DFT results

1. manganese disulfide (space group P3̄m1, No. 164): r2SCAN+rVV10 magnetic moment 0.0 μB/atom
2. Nb14IrPt (space group Cmmm): r2SCAN optical dielectric constant (real part, 633 nm) -11, imaginary part of the dielectric function at 633 nm 27
3. IrPSe (space group Pmn2₁, No. 31): r2SCAN electron effective mass m* 0.60 m_e
4. Na3PaTi2Te6 (space group C2/m): r2SCAN+rVV10 abs(m_spin) on Pa (SOC) 0.76 μ_B, abs(m_spin) on Ti (SOC) 1.30 μ_B, total spin moment M_spin with spin–orbit coupling (SOC) 3.95 μB per formula unit
5. MnGaB (space group Cmmm): r2SCAN normalized volume derivative of the magnetic moment, (V/M)(dM/dV) 1.42, hydrostatic bulk modulus 120 GPa
6. Zr2NiSi2 (space group C2/m): r2SCAN (remark: metallic, and in good metals electrons carry most of the heat) bulk-to-shear modulus ratio 1.89, longitudinal wave velocity 6.73 km/s, transverse wave speed cT 3.75 km/s, mean acoustic wave velocity 4.18 km/s, T_Debye 493 K, κ_min 1.2 W m⁻¹ K⁻¹
7. TiMnCu4In2 (space group P4/mmm): r2SCAN average Bader volume of Ti 10.9 Å^3, average Bader volume of Mn 12.6 Å^3, average Bader volume of Cu 14.9 Å^3, average Bader volume of In 17.8 Å^3
8. Sr₃CrTi₂O₉ (space group C2/m, No. 12): r2SCAN+U bulk-to-shear modulus ratio 1.55, longitudinal wave velocity 8.15 km/s, transverse wave speed cT 4.80 km/s, mean acoustic wave velocity 5.32 km/s, T_Debye 698 K, κ_min 1.9 W m⁻¹ K⁻¹
9. MgCr₂O₂(PO₄)₂ (space group P1̄, No. 2): r2SCAN+U hole band mass in a direction inclined at 3° to [001] 0.99 m_e, hole effective mass at 4° from the a* axis 12 m_e, hole effective mass at 7° from the normal to the ac plane 22 m_e
10. VCrP2 (space group P-3m1): r2SCAN R(450 nm) 44 %, R(550 nm) 45 %, R(633 nm) 49 %, R(650 nm) 50 %
11. K2CdSb(SH)S3 (space group P-1): r2SCAN+rVV10 44 component of the elastic stiffness tensor in Voigt notation 11.1 GPa, 55 component of the elastic stiffness tensor in Voigt notation 8.5 GPa, 66 component of the elastic stiffness tensor in Voigt notation 8.3 GPa, 14 component of the elastic stiffness tensor in Voigt notation 2.4 GPa, 15 component of the elastic stiffness tensor in Voigt notation 0.0 GPa, 16 component of the elastic stiffness tensor in Voigt notation -1.3 GPa
12. Rh₃Zn₂Ge (space group P3̄m1, No. 164): r2SCAN absorption cross section per unit volume of a small sphere in water from 400 to 700 nm 15 μm²/μm³, absorption cross section per unit volume of a small sphere in water from 700 to 1350 nm 6.3 μm²/μm³
13. KCoHfS₃ (space group P2₁/m, No. 11): r2SCAN shifted to the HSE06 gap n(0) 2.63, high-frequency relative permittivity 6.93, 589 nm refractive index 2.68, birefringence in the long-wavelength limit 0.590, optical anisotropy Δn (589 nm) 0.647, lowest photon energy with direct absorption coefficient α_dir ≥ 1 μm⁻¹ 1.35 eV
14. RhCu₂Zn₅ (space group I4/mmm, No. 139): r2SCAN 11 component of the elastic stiffness tensor in Voigt notation 188 GPa, 12 component of the elastic stiffness tensor in Voigt notation 107 GPa, 13 component of the elastic stiffness tensor in Voigt notation 131 GPa, 33 component of the elastic stiffness tensor in Voigt notation 169 GPa, 44 component of the elastic stiffness tensor in Voigt notation 99.6 GPa, 66 component of the elastic stiffness tensor in Voigt notation 67.8 GPa
15. yttrium oxide (space group P2₁/m, No. 11): r2SCAN V/N 14 A^3/atom [observed: Y2O3 (Ia-3): volume = 14.90 Å³/atom (295 K, diffraction)]
16. Sc₄Mg₃In₂ (space group P3̄m1, No. 164): r2SCAN (remark: metallic, and in good metals electrons carry most of the heat) bulk-to-shear modulus ratio 1.49, longitudinal wave velocity 5.40 km/s, transverse wave speed cT 3.21 km/s, mean acoustic wave velocity 3.56 km/s, T_Debye 373 K, κ_min 0.82 W m⁻¹ K⁻¹
17. Fr₂RbTlBr₆ (space group Fm3̄m, No. 225): r2SCAN+rVV10 zz component of the Fr electric-field-gradient tensor in its principal axis system 0.00 ×10²¹ V/m², zz component of the Rb electric-field-gradient tensor in its principal axis system 0.00 ×10²¹ V/m², zz component of the Tl electric-field-gradient tensor in its principal axis system 0.00 ×10²¹ V/m², zz component of the Br electric-field-gradient tensor in its principal axis system 25.9 ×10²¹ V/m², electric field gradient asymmetry η at the bromine nucleus 0.00, magnitude of the Br quadrupole coupling constant 193 MHz
18. Ca2Zn17 (space group R-3m): r2SCAN L* value 86, CIELAB a* -1, color parameter b* -2, CIE 1976 a,b chroma 2
19. CoTiSe₄ (space group P2/m, No. 10): r2SCAN+rVV10 R(450 nm) 41 %, R(550 nm) 42 %, R(633 nm) 41 %, R(650 nm) 42 %
20. CaFeRhC2 (space group I-4m2): r2SCAN ⟨q_Bader⟩(Ca) 1.44 e, ⟨q_Bader⟩(Fe) 0.62 e, ⟨q_Bader⟩(Rh) 0.10 e, ⟨q_Bader⟩(C) -1.08 e
21. AlAsO4 (space group I-4): r2SCAN shifted to the HSE06 gap refractive index at 589 nm (E ⊥ c) 1.53, refractive index for 589 nm light polarised parallel to the c-axis 1.52 [observed: AlAsO4 (alarsite, P3121): refractive index = 1.596 (at 589 nm, in the basal plane); AlAsO4 (alloy, P42/mnm): refractive index = 1.95 (at 589 nm, along c)]
22. Sr₄Ca₃Zn (space group P4/mmm, No. 123): r2SCAN first-neighbor distance r(Sr–Zn) 3.39 angstrom, minimum Sr–Sr interatomic distance 3.70 angstrom, minimum Ca–Ca interatomic distance 4.02 angstrom
23. KYZnTe₃ (space group Cmcm, No. 63): r2SCAN+rVV10 first-neighbor distance r(Zn–Te) 2.63 angstrom, first-neighbor distance r(Y–Te) 3.07 angstrom, first-neighbor distance r(K–Te) 3.53 angstrom
24. BaIrZnIn2 (space group P4/mmm): r2SCAN normalized volume derivative of the magnetic moment, (V/M)(dM/dV) 4.07, hydrostatic bulk modulus 71.1 GPa
25. rubidium hydrogen sulfate (space group P2₁/c, No. 14): r2SCAN V/N 15 A^3/atom
26. SrMgSi (space group P6₃/mmc, No. 194): r2SCAN ΔHf -0.4 eV atom⁻¹
27. Mg₂FeTaO₆ (space group P2₁/m, No. 11): r2SCAN+U bulk modulus K 184 GPa
28. MgPd₂P (space group Pnma, No. 62): r2SCAN interband ε2 averaged over 800–2500 nm 27
29. C₂₂H₄₄N₂O₄ (space group P1̄, No. 2): r2SCAN+rVV10 45 component of the elastic stiffness tensor in Voigt notation 8.5 GPa, 46 component of the elastic stiffness tensor in Voigt notation -6.9 GPa, 56 component of the elastic stiffness tensor in Voigt notation -2.7 GPa
30. Hf₂VPt (space group P4/mmm, No. 123): r2SCAN density of states at the Fermi level with spin-orbit coupling 0.68 per eV per atom, cohesion energy calculated with SO coupling 6.06 eV atom⁻¹
31. MgSe (space group Pm-3n): r2SCAN+rVV10 ΔHf -1.3 eV atom⁻¹ [observed: MgSe (phase not stated): formation enthalpy = -272.9 kJ/mol]
32. Ti₄Co₂In₅ (space group P2/m, No. 10): r2SCAN 11 component of the elastic stiffness tensor in Voigt notation 184 GPa, 12 component of the elastic stiffness tensor in Voigt notation 55.3 GPa, 13 component of the elastic stiffness tensor in Voigt notation 60.9 GPa, 22 component of the elastic stiffness tensor in Voigt notation 195 GPa, 23 component of the elastic stiffness tensor in Voigt notation 60.1 GPa, 33 component of the elastic stiffness tensor in Voigt notation 196 GPa